FrLuTe2 in No. 194 by DFT-HSE06 → minimum optical phonon frequency ω_min at the Γ point (imaginary modes negative) 22.71 1/cm
MgCd4O5 in No. 82 by DFT-PBEsol → VRH shear modulus G 20.79 GPa, VRH-averaged elastic modulus E 58.59 GPa, C11 128.7 GPa, C12 91.90 GPa, C13 101.8 GPa
Ag2CuIn in No. 139, on the lattice of Pd2CuIn by DFT (LDA) → electronic density of states near the Fermi level (within about 0.2 eV) 0.253 states/eV per atom, average v_F 13.70 10⁵ m/s
CdRh2In in No. 225 by MS-PBEl (remark: doubtful: it includes the strain energy of another functional's geometry) → heat of formation -0.28 eV atom⁻¹
Pt4S5Se3 in No. 6 by OFR2 (remark: doubtful: it includes the strain energy of another functional's geometry) → heat of formation -0.45 eV atom⁻¹
Mg3CdZn2Se6 in No. 156 by PET-MAD-S 1.6+D3(BJ) (machine-learned potential) → C44 15.29 GPa, Poisson's ratio (Voigt–Reuss–Hill average) 0.340, longitudinal sound velocity v_l (polycrystalline) 4.222 km/s, speed of sound (shear waves, polycrystal) 2.079 km/s, θ_D from elastic constants 237.4 K
BaCa2F6 in Immm by PET-MAD-S 1.6 (machine-learned potential) → heat of formation -4.20 eV atom⁻¹
Nb4ZnGaC2 in No. 187 by SevenNet-0 (machine-learned potential) → C44 58.15 GPa, Poisson's ratio (Voigt–Reuss–Hill average) 0.347, longitudinal sound velocity v_l (polycrystalline) 5.346 km/s, speed of sound (shear waves, polycrystal) 2.585 km/s, θ_D from elastic constants 352.2 K
Mg4IrPtIn2 in No. 187 by DFT-r2SCAN → volume 19.4 Å³/atom
TaNbRu3 in No. 63 by DFT-r2SCAN → volume 15.6 Å³/atom
InCl in P63/mmc by DFT (LDA) → minimum optical phonon frequency ω_min at the Γ point (imaginary modes negative) -60.00 1/cm
Bi2SnSe5 in P1 by rVV10 (remark: without LO-TO splitting) → top zone-centre optical mode 220 1/cm
Li2BeZnSb2 in P-4m2 by SOGGA (remark: doubtful) → mean electronic dielectric constant ε_∞ 12.84, zero-frequency electronic refractive index (directional average) 3.584
AlB2-type VB2 in No. 191 by BEEF-vdW → volume 7.8 Å³/atom; vs experiment: volume = 7.82 Å³/atom (diffraction)
CaAgYZn in No. 99 by PET-OMat-S (machine-learned potential) → C44 29.38 GPa, Poisson's ratio (Voigt–Reuss–Hill average) 0.262, longitudinal sound velocity v_l (polycrystalline) 3.917 km/s, speed of sound (shear waves, polycrystal) 2.223 km/s, θ_D from elastic constants 253.8 K
Cu2GaAlO4 in No. 164 by PBEsol+U+D3 (remark: doubtful) → reciprocal of the direction-averaged inverse hole effective mass 2.901 m0
Au2Al2SSe3 in No. 5 by DFT-PBEsol → VRH shear modulus G 13.70 GPa, VRH-averaged elastic modulus E 36.88 GPa, Poisson's ratio (Voigt–Reuss–Hill average) 0.346, longitudinal sound velocity v_l (polycrystalline) 2.961 km/s, speed of sound (shear waves, polycrystal) 1.436 km/s
KMgBi in P4/nmm by PET-MAD-S 1.6 (machine-learned potential) → minimum optical phonon frequency ω_min at the Γ point (imaginary modes negative) 60.41 1/cm, average κ_L at 300 K 2.887 W m⁻¹ K⁻¹, κ_L (⊥ c, 300 K) 3.782 W m⁻¹ K⁻¹, c-axis lattice thermal conductivity at 300 K 1.098 W m⁻¹ K⁻¹, average lattice thermal conductivity of the isotopically pure crystal at 300 K 2.921 W m⁻¹ K⁻¹; vs experiment: thermal conductivity = 0.929 W/(m K) (single crystal, along c, 300 K, steady-state heater and sink), thermal conductivity = 3.4 W/(m K) (single crystal, in the basal plane, 300 K, steady-state heater and sink)
Cs4BeSb2 in No. 166 by BEEF-vdW → minimum optical phonon frequency ω_min at the Γ point (imaginary modes negative) 24.08 1/cm
Pb3CdS4 in No. 166 by BEEF-vdW → average electron effective mass 0.20 m0
rutile-type ZrO2, +1% biaxial strain in the (001) plane by MS-PBEl → total energy per atom referenced to zero strain 2.388 meV/atom, mean in-plane stress σ_∥ (positive = tensile) 3.168 GPa
B7NP6 in No. 146, on the lattice of B7NAs6 by SCAN0 → calculated direct gap E_g,dir 4.349 eV
CsKPbF6 in No. 156 by DFT-r2SCAN → mean electronic dielectric constant ε_∞ 2.275, zero-frequency electronic refractive index (directional average) 1.508, Δn (n_e − n_o) -0.021
SrCaGe in No. 216 by DFT-r2SCAN → volume 34.1 Å³/atom; vs experiment: SrCaGe (Pnma): volume = 30.77 Å³/atom (diffraction)
MgSe in No. 119 by DFT (LDA) → volume 25.9 Å³/atom
Rb2CuAgZn2Se4 in C2/m, -2.4% uniaxial strain along [100], other dimensions held by DD-r²SCANH → calculated direct gap E_g,dir 3.423 eV
HgZnS2 in No. 122 by r²SCAN+D3(BJ)-ATM → volume 22.2 Å³/atom
ZrPtS3Te in No. 156 by r²SCAN+rVV10 → heat of formation -0.95 eV atom⁻¹
calcite CaCO3 in No. 167 by HSE06+BSE → E_b (lowest direct exciton) 3.108 eV, lowest dipole-allowed exciton energy 5.825 eV, refractive index at 589 nm including excitonic effects 1.718; vs experiment: refractive index = 1.63 (powder, filler pigment)
CdBi2SiN4 in I-42m, at 10 GPa by DFT-r2SCAN (remark: without LO-TO splitting) → top zone-centre optical mode 799 1/cm
Ta5Zn in No. 189 by DFT-PBEsol → electronic density of states near the Fermi level (within about 0.2 eV) 1.328 states/eV per atom
MgZn3S2Se2 in No. 160 by DFT-r2SCAN (remark: without LO-TO splitting) → top zone-centre optical mode 381 1/cm